Within HSE03, a (010) slab of CuInSTe (space group Cc) (8.2 Å thin film) (remark: doubtful: it includes the strain energy of another functional's geometry) is found to have a surface formation energy of 0.3 J/m2. Within r2SCAN+rVV10+SOC, a (001) slab of BaIr4Ge6 (space group I-42m) (9.0 Å thin film) is found to have a surface formation energy of 1.2 J/m2. Within r2SCAN+SOC, gallium substituting for aluminum in Zr5Cu2Al (space group C2/m) (on 1 of 4 sublattice sites) (remark: doubtful: it includes the strain energy of another functional's geometry) is found to have a ΔE_sub of -0.1 eV. Within r2SCAN+rVV10, La2Co2Si (space group R-3m) is found to have an electronic DOS in a window of about ±0.4 eV centered on the Fermi energy of 0.969 states/eV per atom. Within r²SCAN, Co3NiAg2Al6 (space group I4mm) is found to have a ν_VRH of 0.271, an aggregate compressional wave velocity VP of 6.133 km/s, a vt (polycrystal) of 3.438 km/s and an elastic Debye temperature θD of 483.3 K. A neutral vacancy on the barium sublattice (11-fold site) in Ba2VS4 (space group P21/m) (28-atom supercell) was studied in HSE, where its M_tot per cell equals 2 μB and its highest spin moment of any atom equals 1.013 μB. Within GGA-PBEsol, palladium substituting for copper in ordered CuBS1.5Se0.5 (space group C2) (on 1 of 8 sublattice sites) (remark: doubtful) is found to have a ΔE_sub of 0.8 eV. Within BEEF-vdW, Pt2Ni5Ga2 (space group C2/m) is found to have an electronic DOS in a window of about ±0.2 eV centered on the Fermi energy of 1.110 states/eV per atom. A (001) slab of Ti2BN (space group Cmcm) (4.5 Å thin film) was studied in HSE, where its electron work function equals 3.5 eV. Within N12, oxygen substituting for phosphorus (site 2 of 2) in Al2NP (space group P3m1) (on 1 of 8 sublattice sites) (remark: doubtful: it includes the strain energy of another functional's geometry) is found to have a ΔE_sub of -3.6 eV. Within optB88-vdW, a slab model of the (110) surface of YSc2Cu (approximately 8 Å thick, indexed in the ordered unit cell, with Hf on the outermost Sc sites) (remark: doubtful) is found to have an electron work function of 3.2 eV. Within rMS-RPBEl, a (101) slab of Zr3NbCu2 (space group P4/mmm) (9.3 Å thin film) is found to have an electronic DOS in a window of about ±0.2 eV centered on the Fermi energy of 1.197 states/eV per atom. Within r²SCAN, a slab model of the (110) surface of Pt8Pd (t_film ≈ 12 Å, surface ∥ parent {100}_cubic, outermost Pt → Ni) is found to have a total magnetic moment per atom of 0.6 μB per atom. perovskite-type LaRh3B was studied in r²SCAN, where its cell length a equals 4.260 Å. When it is measured, a = 4.242 Å (diffraction). Within r²SCAN, a neutral In interstitial in Au12In3Bi (space group Amm2) (32-atom cell) is found to have a maximum host-atom displacement of 1.477 Å. Within HISS, a (001) slab of YScN2 (space group I41/amd) (11.6 Å thin film) is found to have a theoretical minimum vertical band gap of 1.641 eV.